Calculated properties

TaPd2 (space group Cmcm) by HSE06 (remark: doubtful) -> speed of sound (shear waves, polycrystal) 2.237 km s⁻¹, θD from the mean sound velocity 299.5 K
InCu₂LaO₄ (space group P3̄m1) by OFR2 (remark: doubtful) -> directional harmonic mean hole mass ⟨1/mh*⟩⁻¹ 1.956 mₑ
orthorhombic RuB₂, +1% biaxial strain in the (010) plane, other dimensions held by HSE06 -> electronic DOS in a window of about ±0.2 eV centered on the Fermi energy 0.127 states/eV per atom
K2Pb2S3 (space group C2/m) by LC-ωPBE -> calculated lowest direct band-gap energy E_dir 6.155 eV, Hill-averaged shear modulus GH 9.65 GPa, E_Hill 24.35 GPa, Poisson's ratio (Hill) 0.261, longitudinal acoustic velocity (polycrystalline average) 2.630 km s⁻¹, speed of sound (shear waves, polycrystal) 1.495 km s⁻¹
In₄GeS₃ (space group I4/mmm), +1% uniaxial strain along [100] by r2SCAN (remark: without LO-TO splitting) -> highest optical phonon frequency at Γ 214 cm-1
MgCaRb₂F₆ (space group Fm3̄m) by HISS -> electron effective mass 0.49 mₑ
Fr6H2BrCl3 (space group Cm), -1.5% biaxial strain in the (100) plane by PET-MAD-S 1.6 (machine-learned potential) -> strain-induced change in total energy 1.126 meV per atom, avg. in-plane stress (+ = tension) -0.285 GPa
SnBe₂GeP₄ (space group I4̄) by LAK -> directional harmonic mean hole mass ⟨1/mh*⟩⁻¹ 0.273 mₑ
SrGe₂Br₅Cl (space group Cm) by PBEsol -> directional harmonic mean hole mass ⟨1/mh*⟩⁻¹ 1.567 mₑ
LuCuO2 (space group P63/mmc), -1% biaxial strain in the (10-10) plane by SevenNet-l3i5 (machine-learned potential) -> strain-induced change in total energy 2.407 meV per atom, avg. in-plane stress (+ = tension) -2.687 GPa
Al₂Fe₂La₂C (space group C2/m) by OFR2 -> electronic DOS in a window of about ±0.4 eV centered on the Fermi energy 0.755 states/eV per atom
GaNbZrC (space group P6̄m2) by HSE06 -> electronic DOS in a window of about ±0.2 eV centered on the Fermi energy 0.268 states/eV per atom
Ge₃Si₄ (space group R3m) by GFN1-xTB (tight binding) -> atomic volume 23 Å3/atom
Pb₃SnBa₂O₆ (space group P1) by HSE06 (remark: doubtful: it includes the strain energy of another functional's geometry) -> mixing energy relative to BaSn₂O₃ and BaPb₂O₃ in the C2/c structure -5.455 meV per atom
Al₄PN₂Sb (space group Pm) by HSE06 -> formation energy -0.7 eV atom⁻¹
Ge₂SnS₂Te (space group P3m1) by rev-vdW-DF2 -> calculated bandgap 0.5 eV
Sr₂Ge (space group Fm3̄m) by PBEsol -> atomic volume 36 Å3/atom [measured: Sr2Ge (Pnma): volume = 33.67 Å³/atom (diffraction)]
Sr₄SeS₂Te (space group Pmmm), on the lattice of Ba4SeS2Te by PBEsol (remark: without LO-TO splitting) -> highest optical phonon frequency at Γ 180 cm-1
Ag₂LaGeSi (space group I4mm) by r2SCAN -> formation energy -0.5 eV atom⁻¹
Ca2OsO6 (space group P-3), on the lattice of Sr2OsO6 by r²SCAN+D3(BJ) -> calculated lowest direct band-gap energy E_dir 1.375 eV
In₆Te₃Se₂S (space group P1) by HSE06+D3(BJ) (remark: doubtful: it relaxed to a cell whose proportions differ from the given one's by over 8%) -> atomic volume 27 Å3/atom
LiHSe (space group Cc), -0.8% uniaxial strain along [001] by MS1 (remark: doubtful: the cells may differ in a second way, such as a distortion that only some of them made, so their differences needn't come from the stated change) -> calculated bandgap 3.4 eV
GaAl₅P₃Bi₃ (space group Pmm2) by PBEsol (remark: without LO-TO splitting) -> highest optical phonon frequency at Γ 407 cm-1
Nb3Pb (space group Cmcm) by HSE06 (remark: without LO-TO splitting) -> highest optical phonon frequency at Γ 233 cm-1
Cd₂MgS₃ (space group I4̄m2), +1.5% uniaxial strain along [001], other dimensions held by DD-r²SCANH -> calculated lowest direct band-gap energy E_dir 3.237 eV
MgTiCuPt (space group F-43m) by r2SCAN -> crystallographic density Dx 9.150 g/cm^3, ⟨dNN⟩ 2.691 Å, lattice constant a 6.216 Å, average Cu-site bond length (12 nearest neighbors) 2.830 Å
PbCdSSe (space group R3m) by r²SCAN+SOC -> atomic volume 32 Å3/atom
Ti₄PAsBiSb (space group P2/m), +1.5% biaxial strain in the (001) plane by r2SCAN -> atomic volume 20 Å3/atom
Ga₄Re₃MnSi₄ (space group I4mm), +3% uniaxial strain along [110] by r2SCAN (remark: without LO-TO splitting) -> highest optical phonon frequency at Γ 446 cm-1
Cd₂Ru (space group P4/mmm), on the lattice of RuIn2 by HSE06 -> lowest optical phonon frequency at Γ (imaginary shown as negative) 79.96 cm-1
NbTaSiGe (space group Pmm2) by PET-MAD-S 1.6 (machine-learned potential) -> Hill-averaged shear modulus GH 60.33 GPa, E_Hill 161.6 GPa, Poisson's ratio (Hill) 0.339, longitudinal acoustic velocity (polycrystalline average) 5.100 km s⁻¹, speed of sound (shear waves, polycrystal) 2.518 km s⁻¹, θD from the mean sound velocity 331.6 K
Al₃NPAs (space group Imm2), +0.5% uniaxial strain along [010] by vdW-DF-C09 -> atomic volume 17 Å3/atom